First-principles data

KAgSe [P4/nmm] | vdW-DF2 | Hill shear modulus: 11.03 GPa | Hill Young's modulus E_H: 28.96 GPa | c11: 41.73 GPa | c12: 13.09 GPa | c13: 20.32 GPa | c33: 42.62 GPa
Mg-La-In compound Mg2La3In [C2/m, monoclinic], germanium incorporated on the indium sublattice, 1 in every 4 substituted | DFT (r2SCAN) | cell parameter a: 5.536 angstrom | unit cell dimension b: 16.74 angstrom | unit-cell parameter c: 3.994 angstrom | mean distance between the dopant and its 8 nearest neighbours: 3.248 angstrom | per-atom volume change ΔV/V_0: -1.661 %
Cd2Hg3Zn2Te7 [Cm], neutral Zn vacancy (site 1 of 2), 42-atom cell, from the pure elements | MACE-MPA-0 (machine-learned potential) | defect formation enthalpy ΔH_f: 1.46 eV
Ti4Fe2As3 (titanium iron arsenide), (010) surface slab, ~11 Å thick ({10-10} of the parent hexagonal lattice), outermost Ti replaced by Nb | hybrid DFT (HSE06) | magnetization M: 0.44 μ_B/atom
Pt3Ni5GeSi3 [Pm, monoclinic], neutral silicon vacancy defect (next to 6 Ni and 3 Pt), 24-site supercell | DFT (r2SCAN) | electronic density of states near the Fermi level (within about 0.4 eV): 0.489 states/eV per atom
ZrSSe [Pmn21], sheet, 3 layers | rVV10 | computed band gap: 0.63 eV [expt.: bulk ZrSSe (alloy, P-3m1): band gap = 1.32 eV (optical absorption)]
Zr-Ga-Sn compound Zr5GaSn2 [C2/c, monoclinic], neutral zirconium vacancy defect (6-fold site), 32-site supercell | hybrid DFT (HSE06) | electronic density of states near the Fermi level (within about 0.4 eV): 0.754 states/eV per atom
ScSbTe [I4/mmm, tetragonal], chlorine incorporated on the tellurium sublattice, 1 in every 10 substituted | MS1 (remark: doubtful) | energy of substitution: -0.86 eV
stannite Ag2ZnSnTe4, cadmium incorporated on the zinc sublattice, 1 in every 4 substituted | vdW-DF3-opt2 (remark: doubtful: it includes the strain energy of another functional's geometry) | energy of substitution: 0.01 eV
PdCu3, (100) film, about 7 Å thick, with Cd for the outermost Cu | hybrid DFT (HSE06) | E_vac − E_F: 3.91 eV
Y5PdIn4 [P4/mmm] | DFT (r2SCAN) | electronic density of states near the Fermi level (within about 0.2 eV): 0.515 states/eV per atom
CaRuCuSi2 (calcium ruthenium copper silicide), (100) surface slab, ~8 Å thick, outermost Ca replaced by Mg | MGGAC | electronic density of states near the Fermi level (within about 0.2 eV): 0.592 states/eV per atom
BeZn2Hg2Te5 (beryllium zinc mercury telluride) [Pm, monoclinic] | revTPSS | volume per atom: 29.8 A^3/atom
2H-silver nickelate [P6_3/mmc, hexagonal], neutral interstitial fluorine, 32-site supercell | DFT (r2SCAN) (remark: doubtful: the cells may differ in a second way, such as a distortion that only some of them made, so their differences needn't come from the stated change) | max. displacement of host atoms: 1.951 angstrom
LaPdZnGe2 (lanthanum palladium zinc germanide) [I-4m2, tetragonal], nickel incorporated on the zinc sublattice, 1 in every 5 substituted | PET-OMat-S (machine-learned potential) | energy of substitution: -0.32 eV
Sc4Ir2In [R-3m], Pt substituting for Ir, 1 in 8 | r²SCAN+SOC | electronic density of states near the Fermi level (within about 0.4 eV): 0.522 states/eV per atom
BeZnS2 (beryllium zinc sulfide) [I-42d, tetragonal] | hybrid DFT (HSE06) | volume per atom: 16.8 A^3/atom
Hf3Zr2S4Se6 [Cm], sheet, 1 layer | rVV10 | energy of cleavage: 0.38 J/m2
Mo-Ru-Ni compound MoRu2Ni, (100) surface slab, ~8 Å thick ({11-20} of the parent hexagonal lattice), outermost Ni replaced by Co | DFT (PBEsol) | E_vac − E_F: 4.43 eV
Mg-Sc-Cu compound MgSc6Cu5 [Cmmm, orthorhombic] | BEEF-vdW (remark: doubtful: it includes the strain energy of another functional's geometry) | ΔH_f: -0.20 eV atom⁻¹
w-boron nitride | TPSS | computed largest spacing between adjacent energy levels near the Fermi level: 5.231 eV | computed HOMO-LUMO gap: 5.231 eV [expt.: BN (hexagonal, P63/mmc): band gap = 5.9 eV]
wurtzite CdSe [P63mc], Pd substituting for Cd, 1 in 18 | hybrid DFT (HSE06) | net spin magnetisation per cell: 2 μB | largest local spin magnetic moment μ_spin: 0.955 μB
Cu2AsSe2S [Cmc2_1, orthorhombic], (010) surface, t_film = 11.0 Å | HSE12 | computed band gap: 0.00 eV
MgNi4O8 (magnesium nickel oxide) [R-3m, rhombohedral] | B3PW91 (remark: not the ground state) | computed largest spacing between adjacent energy levels near the Fermi level: 1.949 eV | computed HOMO-LUMO gap: 1.949 eV | largest local spin magnetic moment μ_spin: 1.690 μB
Co-Ni-Pt-Cu compound Co2Ni3Pt5Cu6 [P1, triclinic] | MACE-MPA-0 (machine-learned potential) | aggregate shear-wave velocity V_S: 2.221 km/s | Debye temperature from elastic constants: 315.4 K
NbPtSi (niobium platinum silicide) [Pnma, orthorhombic] | DFT (r2SCAN) | electronic density of states near the Fermi level (within about 0.4 eV): 0.525 states/eV per atom
mercury sulfide [Pmmn, orthorhombic] | DFT (r2SCAN) | cell parameter a: 4.208 angstrom | unit cell dimension b: 13.32 angstrom | unit-cell parameter c: 6.099 angstrom | density ρ: 6.780 g/cm3 | avg. NN distance r_NN: 2.534 angstrom | smallest interatomic separation: 2.522 angstrom [expt.: HgS (cinnabar, P3121): density = 8.18 g/cm³ (typical value for natural mineral)]
stibnite Sb2S3 [Pnma], Zn substituting for Sb (5-fold site), 1 in 16 | r²SCAN+rVV10 | energy of substitution: 0.39 eV
V-Cu compound VCu2 [I4/mmm, tetragonal], (101) surface, t_film = 9.8 Å | DFT (r2SCAN) | avg. NN distance r_NN: 2.449 angstrom | film thickness (nucleus to nucleus): 8.882 angstrom | smallest interatomic separation: 2.375 angstrom
FeCo6P4 (iron cobalt phosphide) [P-6m2, hexagonal], neutral phosphorus vacancy defect (9-fold site), 33-site supercell | DFT (PBEsol) (remark: not the ground state) | mean outward displacement of first-shell atoms from the defect site: -0.070 angstrom | max. displacement of host atoms: 0.231 angstrom
Ag-Cu-Al compound Ag3CuAl2 [P4mm, tetragonal], (110) surface, t_film = 10.7 Å | hybrid DFT (HSE06) | computed band gap: 0.00 eV
Ni5GeS2 [I4/mmm], neutral Ge-on-S antisite, 32-atom cell, from the pure elements | hybrid DFT (HSE06) (remark: doubtful: it includes the strain energy of another functional's geometry) | defect formation enthalpy ΔH_f: 1.16 eV